Simulation summary

cubic GaAs, biaxial ε∥ = +3%, (001) plane | Tersoff (force field) | volume 23.4 Å³/atom [experimental value: unstrained GaAs (F-43m): volume 22.59 Å³/atom (diffraction)]
WSiC2 (space group P-4m2) | PBE | volume 12.0 Å³/atom
A15 Mo3Ge (space group Pm-3n) | PBEsol | volume 14.7 Å³/atom
fcc Zr | PBE | volume 23.2 Å³/atom [experimental value: Zr (Im-3m): volume 23.72 Å³/atom (diffraction)]
SiC (space group P-6m2) | PBEsol | volume 10.9 Å³/atom [experimental value: SiC (R3m): volume 10.33 Å³/atom (diffraction)]
NaMg₅ (space group No. 189) | r2SCAN | volume 23.9 Å³/atom
AlB2-type ZrB₂ | PBEsol | volume 10.1 Å³/atom [experimental value: volume 10.18 Å³/atom (diffraction)]
calcite-type MgCO₃ | PBEsol | volume 9.3 Å³/atom [experimental value: volume 9.32 Å³/atom (diffraction)]
beta-AgI (space group P63mc) | PBEsol+D3 | volume 32.3 Å³/atom [experimental value: volume 34.03 Å³/atom (diffraction)]
zinc-blende CdSe | MACE-MPA-0 (machine-learned potential) | volume 30.3 Å³/atom [experimental value: CdSe (P63mc): volume 28.05 Å³/atom (diffraction)]
ThCr2Si2-type BaPd₂As₂ | PBEsol | volume 20.6 Å³/atom
InAl2As3 (space group I-4m2) | LAK | volume 25.5 Å³/atom